AM05 gives a neutral Na self-interstitial in NaBiZr2O6 (C2/m) (30-atom host supercell) a theoretical maximum bandgap in the neighbourhood of the Fermi energy of 2.099 eV and a theoretical gap between the highest occupied and lowest unoccupied levels of 0.588 eV.
B3LYP gives a Cs atom occupying a Rb lattice site (site 1 of 3) in Rb3KAu2Sb2 (Pm) (substitution level 1/12) a theoretical maximum bandgap in the neighbourhood of the Fermi energy of 2.016 eV and a theoretical gap between the highest occupied and lowest unoccupied levels of 2.016 eV.
DFT-HSE06 predicts that a neutral O vacancy (next to 4 Cr) in CaTi2O4-type magnesium chromite (42-atom host supercell) (remark: not the ground state) has a theoretical maximum bandgap in the neighbourhood of the Fermi energy of 1.738 eV, a theoretical gap between the highest occupied and lowest unoccupied levels of 1.738 eV, a net spin magnetisation per cell of 36 Bohr magnetons and a maximum local spin moment of 2.585 Bohr magnetons. In experiments on MgCr2O4 (Fd-3m), the optical gap is 1.95 eV (nanostructure, diffuse reflectance).
DFT-HSE06 gives a neutral In vacancy (site 7 of 7) in In7AlP4As4 (Pm) (32-atom cell) (remark: doubtful: the moment doesn't fit the electron count, so bands are partly filled on this k-mesh) a theoretical maximum bandgap in the neighbourhood of the Fermi energy of 0.483 eV, a theoretical gap between the highest occupied and lowest unoccupied levels of 0.000 eV, a net spin magnetisation per cell of 2 Bohr magnetons and a maximum local spin moment of 0.301 Bohr magnetons.
r²SCAN+rVV10 predicts that Ge substituting for Ag in AgNCO (P21/m) (1 in 8) has a theoretical maximum bandgap in the neighbourhood of the Fermi energy of 1.161 eV and a theoretical gap between the highest occupied and lowest unoccupied levels of 0.378 eV.
DFT-PBEsol predicts that a neutral Al vacancy (site 1 of 7) in Al7P5As2 (Cm) (42-atom cell) (remark: doubtful: the moment doesn't fit the electron count, so bands are partly filled on this k-mesh) has a theoretical maximum bandgap in the neighbourhood of the Fermi energy of 1.125 eV and a theoretical gap between the highest occupied and lowest unoccupied levels of 0.000 eV.
DFT-HSE06 predicts that a Mg atom occupying a Ge lattice site in zinc metagermanate (Pnma) (substitution level 1/8) has a theoretical maximum bandgap in the neighbourhood of the Fermi energy of 3.401 eV, a theoretical gap between the highest occupied and lowest unoccupied levels of 0.435 eV, a net spin magnetisation per cell of 2 Bohr magnetons and a maximum local spin moment of 0.257 Bohr magnetons.
DFT-r2SCAN predicts that a N atom occupying an O lattice site (site 1 of 4) in potassium plumbite (P-1) (substitution level 1/16) has a theoretical maximum bandgap in the neighbourhood of the Fermi energy of 1.355 eV and a theoretical gap between the highest occupied and lowest unoccupied levels of 1.355 eV.
r²SCAN+D3(BJ) predicts that a Sr atom occupying a Sc lattice site in 2H-ScCuO2 (P63/mmc) (substitution level 1/8) has a theoretical maximum bandgap in the neighbourhood of the Fermi energy of 2.453 eV and a theoretical gap between the highest occupied and lowest unoccupied levels of 0.000 eV. Experiment gives undoped ScCuO2 (phase not stated) a band gap of 3.5 eV.
DFT-HSE06 predicts that Hf2N2O (I4/mmm) has a theoretical maximum bandgap in the neighbourhood of the Fermi energy of 3.012 eV and a theoretical gap between the highest occupied and lowest unoccupied levels of 3.012 eV.
TASK predicts that I substituting for S (site 1 of 2) in a sheet of Mo2S2SeTe (1 in 12) has a theoretical maximum bandgap in the neighbourhood of the Fermi energy of 1.277 eV and a theoretical gap between the highest occupied and lowest unoccupied levels of 0.000 eV.
DFT-HSE06 predicts that Te substituting for B in In2Ga2BAs5 (I-4m2) (1 in 5) (remark: doubtful: the cell isn't fully relaxed) has a theoretical maximum bandgap in the neighbourhood of the Fermi energy of 1.089 eV and a theoretical gap between the highest occupied and lowest unoccupied levels of 0.000 eV.
DFT-r2SCAN gives a Ge atom occupying a Ga lattice site (site 2 of 2) in defect chalcopyrite manganese gallium selenide (Ge doping level: 10%) a theoretical maximum bandgap in the neighbourhood of the Fermi energy of 0.751 eV and a theoretical gap between the highest occupied and lowest unoccupied levels of 0.543 eV. Measurements on undoped MnGa2Se4 (defective chalcopyrite, I-4) find a band gap of 2.67 eV (single crystal, 0 K, temperature-dependent optical absorption).
DFT-PBEsol predicts that a Lu atom occupying a La lattice site in perovskite lanthanum yttrium oxide (Lu doping level: 12.5%) has a theoretical maximum bandgap in the neighbourhood of the Fermi energy of 4.418 eV and a theoretical gap between the highest occupied and lowest unoccupied levels of 4.418 eV.
evGW0@r²SCAN gives a Cr atom occupying a Cu lattice site in cuprite dicopper oxide (substitution level 1/16) a theoretical maximum bandgap in the neighbourhood of the Fermi energy of 0.426 eV and a theoretical gap between the highest occupied and lowest unoccupied levels of 0.426 eV. In experiments on undoped Cu2O (cuprite, cubic Pn-3m), the optical gap is 2.0 eV (single crystal, 300 K, Cu K-edge RIXS).
r²SCANh predicts that a Sb atom occupying a P lattice site (site 1 of 4) in TaNb5P6 (C2) (substitution level 1/18) (remark: doubtful) has a theoretical maximum bandgap in the neighbourhood of the Fermi energy of 0.237 eV and a theoretical gap between the highest occupied and lowest unoccupied levels of 0.237 eV.
DFT-r2SCAN gives a Se atom occupying an O lattice site (site 2 of 4) in Ga2GeO5 (Pnnm) (substitution level 1/20) a theoretical maximum bandgap in the neighbourhood of the Fermi energy of 2.358 eV and a theoretical gap between the highest occupied and lowest unoccupied levels of 2.358 eV.
mTASK predicts that Ba substituting for Cs in Cs2MgSnTe4 (I-42m) (1 in 8) has a theoretical maximum bandgap in the neighbourhood of the Fermi energy of 1.784 eV and a theoretical gap between the highest occupied and lowest unoccupied levels of 0.000 eV.
DD-r²SCANH gives tetragonal strontium hafnate a theoretical maximum bandgap in the neighbourhood of the Fermi energy of 6.826 eV and a theoretical gap between the highest occupied and lowest unoccupied levels of 6.826 eV. As measured, SrHfO3 (cubic perovskite, Pm-3m) has a band gap of 6.1 eV.
DFT-HSE06 predicts that a neutral As vacancy in Sr4As2Te (I41/amd) (28-atom host supercell) (remark: doubtful) has a theoretical maximum bandgap in the neighbourhood of the Fermi energy of 0.792 eV, a net spin magnetisation per cell of 0.500 Bohr magnetons and a maximum local spin moment of 0.009 Bohr magnetons.
BLYP predicts that rock-salt calcia has a theoretical maximum bandgap in the neighbourhood of the Fermi energy of 3.721 eV and a theoretical gap between the highest occupied and lowest unoccupied levels of 3.721 eV. Experimentally, it has a band gap of 7.0 eV.
GW (G₀W₀@r²SCAN) gives a Ga atom occupying a Sn lattice site in Cs2Au2SnS4 (C2/c) (substitution level 1/4) (remark: doubtful) a theoretical maximum bandgap in the neighbourhood of the Fermi energy of 1.928 eV.
revPBE0 predicts that a neutral Cd-on-Zn antisite defect (site 1 of 2) in CdZn2Te3 (C2221) (24-atom host supercell) has a theoretical maximum bandgap in the neighbourhood of the Fermi energy of 2.741 eV and a theoretical gap between the highest occupied and lowest unoccupied levels of 2.741 eV.
r²SCAN+rVV10 gives InGaS3 (P61) a theoretical maximum bandgap in the neighbourhood of the Fermi energy of 2.623 eV and a theoretical gap between the highest occupied and lowest unoccupied levels of 2.623 eV. Experimentally, it has a band gap of 2.73 eV (imaging spectroscopic ellipsometry).
DSH predicts that a Cu atom occupying a Ge lattice site in germanium difluoride (P212121) (substitution level 1/8) (remark: doubtful) has a theoretical maximum bandgap in the neighbourhood of the Fermi energy of 6.579 eV.
DD-RSH-CAM gives S substituting for Te in Na3TeF (Pm-3m) (1 in 8) a theoretical maximum bandgap in the neighbourhood of the Fermi energy of 3.941 eV and a theoretical gap between the highest occupied and lowest unoccupied levels of 3.941 eV.
DFT-PBEsol gives Mn substituting for Cu in Sr2Cu2SSeF2 (P4mm) (1 in 8) a theoretical maximum bandgap in the neighbourhood of the Fermi energy of 0.915 eV and a theoretical gap between the highest occupied and lowest unoccupied levels of 0.000 eV.
DFT-PBEsol predicts that Ga substituting for In (site 1 of 2) in In3Al2P5 (C2) (16.7% Ga) has a theoretical maximum bandgap in the neighbourhood of the Fermi energy of 1.556 eV and a theoretical gap between the highest occupied and lowest unoccupied levels of 1.556 eV. Measurements on In3Al2P5 (alloy, P63mc) find a band gap of 2.23 eV (nanostructure, 300 K, photoluminescence).
TPSSh gives a Cs atom occupying a Rb lattice site in RbICl (P-1) (substitution level 1/10) a theoretical maximum bandgap in the neighbourhood of the Fermi energy of 2.836 eV and a theoretical gap between the highest occupied and lowest unoccupied levels of 2.836 eV.
DFT-HSE06 predicts that LaAgSeTe (P21/c) has a theoretical maximum bandgap in the neighbourhood of the Fermi energy of 1.254 eV and a theoretical gap between the highest occupied and lowest unoccupied levels of 1.254 eV.
HISS predicts that a Cd atom occupying an Al lattice site in Al2MnWO8 (Cmmm) (substitution level 1/4) has a theoretical maximum bandgap in the neighbourhood of the Fermi energy of 1.180 eV, a theoretical gap between the highest occupied and lowest unoccupied levels of 0.700 eV, a net spin magnetisation per cell of 5 Bohr magnetons and a maximum local spin moment of 2.771 Bohr magnetons.
r²SCANh predicts that a S atom occupying an O lattice site (next to 1 Ta) in barium calcium tantalate (P-3m1) (S doping level: 3.7%) has a theoretical maximum bandgap in the neighbourhood of the Fermi energy of 4.144 eV and a theoretical gap between the highest occupied and lowest unoccupied levels of 4.144 eV.